Computed values

C11H7N (space group #4), (001) plane strained biaxially by +0.75%
functional: HSE06+D3(BJ)
mean electron mass: 2.86 m_e

ZrSnS2Se2, sheet, +1% biaxial strain in its plane
functional: DFT-PBEsol
density of states within about 0.2 eV of the Fermi level: 0.156 states/eV per atom
energy relative to the unstrained cell: 1.695 meV/atom
mean in-plane stress, positive in tension: 0.714 N/m

Co3GaAl2 (space group I4/mmm), I4/mmm order with 56% unlike pairs
functional: DFT-r2SCAN
energy of formation: -0.4 eV/atom

Cd2Hg4S3Se3 (space group #156)
functional: DFT-HSE06
calculated band gap: 0.4 eV

CaAuBi (space group #194)
functional: r²SCAN+SOC
volume: 27 Å³/atom
experimental value: CaAuBi (F-43m): volume = 26.80 Å³/atom (diffraction)

SnSb2Te4 (space group #166)
functional: r²SCAN+rVV10
lattice constant a: 4.339 Å
lattice constant c: 42.08 Å
density: 6.336 g/cm³
mean distance to the nearest neighbour: 3.062 Å
shortest distance from Sb to its first shell of neighbours: 3.007 Å
longest distance from Sb to its first shell of neighbours: 3.190 Å
experimental value: a = 4.296, c = 41.546 Å (trigonal, XRD), density = 6.493 g/cm³ (trigonal, calculated from lattice parameters)

pyrochlore Sc2Si2O7 (space group #227), strained +4.5% in shear between [001] and [110]
functional: HSE03
calculated band gap: 5.2 eV

B4BiAsSb2 (space group #38)
functional: MACE-MPA-0 (machine-learned potential)
bulk modulus: 101 GPa

Ta4C3P (space group R-3m), on the lattice of Zr4C3P
functional: DFT-r2SCAN
bulk modulus: 133 GPa

BaSr2Ag4 (space group #71)
functional: DFT-r2SCAN
lattice constant a: 4.409 Å
lattice constant b: 4.768 Å
lattice constant c: 20.58 Å
density: 5.710 g/cm³
mean distance to the nearest neighbour: 3.056 Å

Ti3Co3NiPtAl2 (space group Cm), -1.2% uniaxial strain along [010]
functional: DFT-r2SCAN
calculated band gap: 0.0 eV

IrCu2Al4 (space group Cmmm)
functional: DFT-PBEsol
bulk modulus: 147 GPa

K4WO5 (space group I4)
functional: Hartree-Fock
remark: doubtful: the cells may differ in a second way, such as a distortion that only some of them made, so their differences needn't come from the stated change
calculated smallest direct gap: 12.17 eV

Fe5GaIn2 (space group #123), 20 GPa
functional: DFT-PBEsol
remark: doubtful: it relaxed to a cell whose proportions differ from the given one's by over 8%
calculated band gap: 0.0 eV

NiAs-type NbS (space group P63/mmc)
functional: DFT-HSE06
volume: 15 Å³/atom
experimental value: volume = 15.42 Å³/atom (diffraction)

C14H8Fe2N6O4S4 (space group #2), 4 GPa
functional: rVV10
volume: 11 Å³/atom
experimental value: C14H8Fe2N6O4S4 (P-1) at ambient pressure: volume = 12.81 Å³/atom (273 K, diffraction)